Computed values

optB88-vdW run on Co3CdMg2O6 (P3m1) (remark: doubtful: it includes the strain energy of another functional's geometry) finished: E_f = -1.64 eV/atom
DFT-PBE run on GeSiO4 (C2) finished: shortest Si–X distance (X in the first shell) = 1.645 Å, longest Si–neighbour distance in the first coordination sphere = 1.648 Å
AM05 run on CuCrO2 (C2/m), on the lattice of PdCrO2 finished: largest local spin magnetic moment μ_spin = 2.603 μB; vs measured: unstrained CuCrO2 (R-3m): ordered moment = 2.8 μB (single crystal, for Cr, 5 K, neutron diffraction)
DFT-r2SCAN run on cubic perovskite TaNaO3 finished: cell volume per atom = 12.3 Å^3/atom; vs measured: volume = 12.15 Å³/atom (diffraction)
DFT (LDA) run on Ga2TeSe, two-dimensional crystal, uniaxially strained in-plane by +2%, normal to a shortest lattice vector (remark: doubtful) finished: CBM depth below vacuum = 4.70 eV
PBE+D3(BJ) run on HfS3 (P21/m), -2% strain applied along the [001] axis finished: a = 5.055 Å, b = 3.582 Å, c-axis length = 8.698 Å, crystal density = 5.832 g cm⁻³, average nearest-neighbor distance ⟨d_NN⟩ = 2.330 Å, shortest Hf–X distance (X in the first shell) = 2.574 Å; vs measured: HfS3 (monoclinic ZrSe3-type, P21/m): a = 5.114, b = 3.608, c = 8.974 Å (powder XRD, on the paper's own axes); unstrained HfS3 (P21/m): density = 5.7 g/cm³
HSEsol run on HfZrO4 (P-4m2) finished: calculated band gap E_g = 5.84 eV
DFT-PBE run on Ni5S8 (C2/m), +1% biaxial strain in the (001) plane finished: DOS near E_F (about ±0.4 eV) = 0.583 states/eV per atom, energy difference ΔE with respect to the unstrained lattice = 1.029 meV per atom, average of the two in-plane principal stresses (tension taken as positive) = 1.189 GPa
DFT-PBEsol run on Ga2InNSb2 (P3m1) finished: DOS near E_F (about ±0.2 eV) = 0.284 states/eV per atom
DFT-PBEsol run on KTlCl2 (P-3m1) finished: E_f = -1.46 eV/atom
MACE-MPA-0 (machine-learned potential) run on Ga2AlN3 (Cm), +1.5% biaxial strain in the (001) plane finished: energy difference ΔE with respect to the unstrained lattice = 4.983 meV per atom, average of the two in-plane principal stresses (tension taken as positive) = 4.636 GPa
DFT (LDA) run on ZrHfSe2Te2 (P-3m1), under biaxial strain of +1.5% in the (0001) plane finished: DOS near E_F (about ±0.2 eV) = 0.257 states/eV per atom